First-principles data

HgMg2Li (Fm-3m, no. 225) was studied in rSCAN, where its density of states within about 0.2 eV of the Fermi level equals 0.241 states/eV per atom and its mean Fermi velocity equals 11.62 10⁵ m/s.
Experiment gives Cu (Fm-3m) a volume of 11.83 Å³/atom (diffraction). Within EAM (force field), face-centered cubic Cu is found to have a volume of 11.8 Å³/atom.
TiSn2Pb3O9 (Pm, no. 6) was studied in AM05, where its mean electron mass equals 0.42 m_e.
Fe3MoSr4O12 (P4/mmm, no. 123) was studied in DFT-PBEsol, where its volume equals 11.5 Å³/atom.
Yb2SO (P4/mmm) (+2% biaxial strain in the (001) plane) was studied in DFT-PBE (remark: doubtful), where its lattice constant a equals 3.779 Å, its mean distance to the nearest neighbour equals 2.624 Å, its shortest distance from O to its first shell of neighbours equals 2.624 Å and its longest distance from O to its first shell of neighbours equals 2.672 Å.
Ti3CaSr2O9 (Cmmm, no. 65) was studied in SevenNet-0 (machine-learned potential), where its volume equals 12.1 Å³/atom.
SbNbSe4 (Cmmm, no. 65) was studied in MACE-MPA-0 (machine-learned potential), where its energy of formation equals -0.32 eV/atom.
A sheet of Cr2F3Cl3 (+1.6% uniaxial strain in its plane, at right angles to a shortest lattice vector) was studied in DFT-PBEsol (remark: doubtful), where its ionization energy equals 6.21 eV.